Simulation summary

Formula & Space group & System & Method & Remark & Ionization potential [eV] & lab value \\
\hline
monoclinic In₂GaAlN₄(010) surface & Cm & 6.7-Å-thick slab & AM05 & - & 5.34 & - \\
rhombohedral ScInN₂(112̄0) surface & R3̄m & 11.5-Å-thick slab & r2SCAN & - & 4.21 & - \\
tetragonal Ga₂AlP₂As(100) surface & I4̄m2 & 5.9-Å-thick slab & r2SCAN & - & 5.53 & - \\
WMo2S6 & - & sheet & r2SCAN & - & 6.06 & - \\
trigonal PbBrI & P3m1 & nanosheet, 3 layers thick & HSE06@PBE & doubtful & 6.61 & - \\
monoclinic GeSi₂N₄(010) surface & P2₁/m & 7.5-Å-thick slab & LAK & - & 6.07 & - \\
Sn3S4Se2 & C2/m & sheet, 2 layers & rVV10 & - & 6.18 & - \\
In2AlSb2As & P3m1 & (11-20) surface, 8.9 Å film & r²SCAN+rVV10 & - & 5.06 & - \\
BSb & - & B-site Al (Al(B)) in a sheet, site fraction 1/16 & HSEsol & doubtful: the step to a band edge, which was taken from another method's bands, may not hold here & 5.25 & - \\
anatase TiO₂(100) surface & - & 3.8-Å-thick slab & HSE06 & - & 8.54 & TiO2 (anatase, I41/amd): ionisation energy = 7.3 eV (valence band maximum relative to vacuum) \\
monoclinic HfO₂(010) surface & P2₁/c & 10.3-Å-thick slab & PBEsol & - & 3.63 & - \\
SiGe & R-3m & (0001) surface, 12.8 Å film, hydrogen-capped & WC & - & 4.51 & - \\
trigonal Mg₆SeTe₅(101̄0) surface & P3̄m1 & 7.1-Å-thick slab & PBE0@PBE & - & 5.05 & - \\
monoclinic Al₄GeO₈(001) surface & C2/m & 15.1-Å-thick slab & PBE & - & 6.63 & - \\
ZrSn₂S₆ & - & nanosheet & r2SCAN & - & 6.99 & - \\
chalcopyrite AgInSe2 & I-42d & (110) surface, 4.4 Å film & PBE+D3(BJ) & - & 5.86 & - \\
monoclinic Bi₂InSbTe₆ & Pm & nanosheet, 2 layers thick & LDA & doubtful & 5.21 & - \\
CdF₂ & - & slab model of the (111) surface, roughly 10 Å in thickness, outermost F sites occupied by Cl & PBE & - & 8.17 & - \\
B2 KCl(110) surface & Pm3̄m & 10.9-Å-thick slab & HSE06@PBE & - & 6.58 & KCl (Fm-3m): ionisation energy = 8.6 eV (slow-electron absorption) \\
tetragonal GaAlN₂(110) surface & P4/mmm & 10.4-Å-thick slab & PBEsol & - & 4.39 & - \\
trigonal SnSi₃(112̄0) surface & P3m1 & 6.0 Å layer with hydrogen surface passivation & HSE06 & - & 5.54 & - \\
Mg2Hg2S3Se & R3m & (11-20) surface, 8.4 Å film & r2SCAN & - & 6.26 & - \\
α-cristobalite SiO₂(001) surface & - & 7.1-Å-thick slab & PBE & - & 8.09 & SiO2 (amorphous): ionisation energy = 9.4 eV \\
TiSn3S7Se & - & neutral Sn vacancy (next to 5 S and 1 Se) in a sheet, 36-atom cell & PBEsol & doubtful & 5.85 & - \\